{"formula": "Ag2Ti7Cr2O19", "sg": "C2/m", "xc": "PBE+U", "lattice constant a [Å]": 12.31, "lattice constant b [Å]": 3.823, "lattice constant c [Å]": 15.83, "β of the conventional cell [°]": 104.1}
{"formula": "GeSi5", "sg": "#12", "case": "under uniaxial strain of -1% in the [010] direction", "xc": "DFT-PBEsol", "lattice constant a [Å]": 20.17, "lattice constant b [Å]": 3.840, "lattice constant c [Å]": 6.721, "density [g/cm³]": 2.886, "mean distance to the nearest neighbour [Å]": 2.355, "shortest distance from Si to its first shell of neighbours [Å]": 2.345}
{"formula": "PtSnSe4", "sg": "#10", "xc": "r2SCAN+D3(BJ)", "lattice constant a [Å]": 5.758, "lattice constant b [Å]": 3.781, "lattice constant c [Å]": 6.517, "density [g/cm³]": 7.370, "mean distance to the nearest neighbour [Å]": 2.552, "β of the conventional cell [°]": 91.19}
{"formula": "ordered Hf1.5Ti0.5NbN3", "sg": "#12", "xc": "DFT (r2SCAN)", "lattice constant a [Å]": 13.73, "lattice constant b [Å]": 3.146, "lattice constant c [Å]": 6.288, "density [g/cm³]": 10.76, "mean distance to the nearest neighbour [Å]": 2.187, "β of the conventional cell [°]": 104.2}
{"formula": "CeSrH6", "sg": "#166", "xc": "DFT-PBEsol", "lattice constant a [Å]": 3.766, "lattice constant c [Å]": 19.40, "density [g/cm³]": 4.887, "mean distance to the nearest neighbour [Å]": 2.120, "shortest distance from Ce to its first shell of neighbours [Å]": 2.242, "longest distance from Ce to its first shell of neighbours [Å]": 2.466}
{"formula": "Ga4Al2Sb2PN3", "sg": "Pm", "xc": "DFT-PBEsol", "lattice constant a [Å]": 6.994, "lattice constant b [Å]": 3.335, "lattice constant c [Å]": 9.369, "density [g/cm³]": 4.940, "mean distance to the nearest neighbour [Å]": 2.080, "β of the conventional cell [°]": 92.91}
{"formula": "GaAlAsSb", "sg": "P3m1", "case": "-1.5% biaxial strain in the (0001) plane", "xc": "DFT-PBE", "lattice constant a [Å]": 4.169, "lattice constant c [Å]": 7.009, "density [g/cm³]": 4.617, "mean distance to the nearest neighbour [Å]": 2.535, "shortest distance from Sb to its first shell of neighbours [Å]": 2.618, "longest distance from Sb to its first shell of neighbours [Å]": 2.685}
{"formula": "Tm2Mn3Zn3Sn3", "sg": "Amm2", "xc": "DFT-PBE", "lattice constant a [Å]": 4.258, "lattice constant b [Å]": 14.27, "lattice constant c [Å]": 7.301}
{"formula": "CsCl-type ZrCu", "xc": "DFT-PBEsol", "lattice constant a [Å]": 3.223, "density [g/cm³]": 7.676, "mean distance to the nearest neighbour [Å]": 2.791, "shortest distance from Zr to its first shell of neighbours [Å]": 2.791, "longest distance from Zr to its first shell of neighbours [Å]": 2.791, "experimental value": "a = 3.262 Å (experimental value quoted from Pearson's handbook); ZrCu (amorphous, metallic glass): density 7.33 g/cm³"}
{"formula": "Al2FeLa3O9", "sg": "#123", "case": "at 12 GPa", "xc": "DFT-PBEsol", "lattice constant a [Å]": 3.722, "lattice constant c [Å]": 11.20, "density [g/cm³]": 7.178, "mean distance to the nearest neighbour [Å]": 2.012, "shortest distance from Al to its first shell of neighbours [Å]": 1.849, "longest distance from Al to its first shell of neighbours [Å]": 1.861}
{"formula": "GeSiCSn", "sg": "#156", "case": "at 3 GPa", "xc": "rev-vdW-DF2", "lattice constant a [Å]": 3.313, "lattice constant c [Å]": 14.92, "density [g/cm³]": 5.420, "mean distance to the nearest neighbour [Å]": 2.161, "shortest distance from C to its first shell of neighbours [Å]": 1.888, "longest distance from C to its first shell of neighbours [Å]": 2.090}
{"formula": "ordered Si0.25Ge0.75O2", "sg": "#5", "case": "under uniaxial strain of -2% in the [010] direction", "xc": "DFT (r2SCAN)", "lattice constant a [Å]": 7.083, "lattice constant b [Å]": 6.902, "lattice constant c [Å]": 7.041, "density [g/cm³]": 3.608, "mean distance to the nearest neighbour [Å]": 1.694, "shortest distance from O to its first shell of neighbours [Å]": 1.621}
{"formula": "Bi6YNa", "sg": "#123", "case": "at 4.5 GPa", "xc": "DFT-PBEsol", "lattice constant a [Å]": 4.702, "lattice constant c [Å]": 9.777, "density [g/cm³]": 10.49, "mean distance to the nearest neighbour [Å]": 3.325, "shortest distance from Y to its first shell of neighbours [Å]": 3.325, "longest distance from Y to its first shell of neighbours [Å]": 3.394}
{"formula": "CoIrSi2", "sg": "#4", "case": "under uniaxial strain of -2% in the [100] direction", "xc": "DFT-PBEsol", "lattice constant a [Å]": 4.471, "lattice constant b [Å]": 4.623, "lattice constant c [Å]": 4.621, "density [g/cm³]": 10.69, "mean distance to the nearest neighbour [Å]": 2.344, "shortest distance from Co to its first shell of neighbours [Å]": 2.329}
{"formula": "FeB-type LaSi", "xc": "DFT (r2SCAN)", "lattice constant a [Å]": 8.493, "lattice constant b [Å]": 4.008, "lattice constant c [Å]": 6.071, "density [g/cm³]": 5.367, "mean distance to the nearest neighbour [Å]": 2.834, "experimental value": "a = 8.38, b = 3.99, c = 6.02 Å (diffraction, on the paper's own axes), density 5.43 g/cm³ (X-ray)"}
{"formula": "Co3Ir", "sg": "#187", "case": "(0001) in-plane biaxial strain of -1%", "xc": "DFT-PBEsol", "lattice constant a [Å]": 2.556, "lattice constant c [Å]": 8.095, "density [g/cm³]": 13.38, "mean distance to the nearest neighbour [Å]": 2.459, "shortest distance from Co to its first shell of neighbours [Å]": 2.426, "longest distance from Co to its first shell of neighbours [Å]": 2.584}
{"formula": "AlIn2SbAs2", "sg": "#119", "case": "(001) in-plane biaxial strain of -2%", "xc": "DFT-PBE", "lattice constant a [Å]": 4.284, "lattice constant c [Å]": 18.89, "density [g/cm³]": 5.058, "mean distance to the nearest neighbour [Å]": 2.618, "shortest distance from As to its first shell of neighbours [Å]": 2.523, "longest distance from As to its first shell of neighbours [Å]": 2.671}
{"formula": "YIn2N3", "sg": "C2/c", "xc": "DFT (r2SCAN)", "lattice constant a [Å]": 5.745, "lattice constant b [Å]": 10.13, "lattice constant c [Å]": 5.806, "density [g/cm³]": 7.471, "mean distance to the nearest neighbour [Å]": 2.320, "β of the conventional cell [°]": 108.4}
{"formula": "AlCuCo", "sg": "#216", "xc": "DFT-PBEsol", "lattice constant a [Å]": 5.458, "density [g/cm³]": 6.105, "mean distance to the nearest neighbour [Å]": 2.364}
{"formula": "VNbCN", "sg": "R3m", "case": "-1.6% biaxial strain in the (0001) plane", "xc": "DFT (r2SCAN)", "lattice constant a [Å]": 3.003, "lattice constant c [Å]": 15.05, "density [g/cm³]": 7.198, "mean distance to the nearest neighbour [Å]": 2.096, "shortest distance from V to its first shell of neighbours [Å]": 2.013, "longest distance from V to its first shell of neighbours [Å]": 2.193}
{"formula": "MoZrN2", "sg": "#12", "case": "(001) in-plane biaxial strain of -0.8%", "xc": "DFT-PBEsol", "lattice constant a [Å]": 15.11, "lattice constant b [Å]": 2.999, "lattice constant c [Å]": 5.766, "density [g/cm³]": 8.207, "mean distance to the nearest neighbour [Å]": 2.172, "shortest distance from Mo to its first shell of neighbours [Å]": 2.121}
{"formula": "CsCl-type CsAu", "sg": "Pm-3m", "xc": "DFT (r2SCAN)", "lattice constant a [Å]": 4.280, "density [g/cm³]": 6.989, "mean distance to the nearest neighbour [Å]": 3.706, "experimental value": "a = 4.258 Å (293 K, diffraction), density 7.065 g/cm³ (CsCl type)"}
{"formula": "Cu2NiCo3", "sg": "#8", "case": "under uniaxial strain of -1% in the [010] direction", "xc": "DFT-PBE", "lattice constant a [Å]": 13.13, "lattice constant b [Å]": 2.479, "lattice constant c [Å]": 4.369, "density [g/cm³]": 8.949, "mean distance to the nearest neighbour [Å]": 2.440, "shortest distance from Co to its first shell of neighbours [Å]": 2.412}
{"formula": "CdZnSSe", "sg": "Pmm2", "case": "+3.6% uniaxial strain along [010]", "xc": "DFT-PBEsol", "lattice constant a [Å]": 4.007, "lattice constant b [Å]": 4.200, "lattice constant c [Å]": 5.641, "density [g/cm³]": 5.052, "mean distance to the nearest neighbour [Å]": 2.430, "shortest distance from Zn to its first shell of neighbours [Å]": 2.357}
{"formula": "Al2Cu3Ni2", "sg": "#160", "xc": "DFT-PBEsol", "lattice constant a [Å]": 2.629, "lattice constant c [Å]": 41.78, "density [g/cm³]": 7.212, "mean distance to the nearest neighbour [Å]": 2.465, "shortest distance from Al to its first shell of neighbours [Å]": 2.431, "longest distance from Al to its first shell of neighbours [Å]": 2.629}
{"formula": "NbAl", "sg": "Cmmm", "xc": "DFT (r2SCAN)", "lattice constant a [Å]": 3.732, "lattice constant b [Å]": 4.225, "lattice constant c [Å]": 4.224, "density [g/cm³]": 5.979, "mean distance to the nearest neighbour [Å]": 2.818}
{"formula": "ordered AgIn0.5Ga0.5Te2", "sg": "#40", "case": "(001) in-plane biaxial strain of +1%", "xc": "DFT-PBE", "lattice constant a [Å]": 9.237, "lattice constant b [Å]": 9.208, "lattice constant c [Å]": 12.74, "density [g/cm³]": 5.583, "mean distance to the nearest neighbour [Å]": 2.732, "shortest distance from Te to its first shell of neighbours [Å]": 2.692}
{"formula": "MoW5N6", "sg": "#187", "case": "at 5 GPa", "xc": "DFT-PBE", "lattice constant a [Å]": 2.856, "lattice constant c [Å]": 17.36, "density [g/cm³]": 14.88, "mean distance to the nearest neighbour [Å]": 2.182, "shortest distance from W to its first shell of neighbours [Å]": 2.152, "longest distance from W to its first shell of neighbours [Å]": 2.203}
{"formula": "Cu3Se2Te", "sg": "P3m1", "case": "+3% biaxial strain in the (0001) plane", "xc": "DFT-PBEsol", "lattice constant a [Å]": 4.079, "lattice constant c [Å]": 17.61, "density [g/cm³]": 6.232, "mean distance to the nearest neighbour [Å]": 2.453, "shortest distance from Te to its first shell of neighbours [Å]": 2.525, "longest distance from Te to its first shell of neighbours [Å]": 2.627}
{"formula": "GaTlMg10", "sg": "#5", "case": "(001) in-plane biaxial strain of -1.5%", "xc": "DFT-PBE", "lattice constant a [Å]": 10.64, "lattice constant b [Å]": 5.429, "lattice constant c [Å]": 9.658, "density [g/cm³]": 3.235, "mean distance to the nearest neighbour [Å]": 3.084, "shortest distance from Ga to its first shell of neighbours [Å]": 3.052}
{"formula": "SnMo3S8", "sg": "#25", "xc": "rev-vdW-DF2", "lattice constant a [Å]": 3.242, "lattice constant b [Å]": 12.12, "lattice constant c [Å]": 5.837, "density [g/cm³]": 4.802, "mean distance to the nearest neighbour [Å]": 2.435}
{"formula": "Pd3As2Se2", "sg": "#12", "xc": "DFT-PBEsol", "lattice constant a [Å]": 11.10, "lattice constant b [Å]": 7.993, "lattice constant c [Å]": 7.885, "density [g/cm³]": 8.153, "mean distance to the nearest neighbour [Å]": 2.488, "β of the conventional cell [°]": 133.1}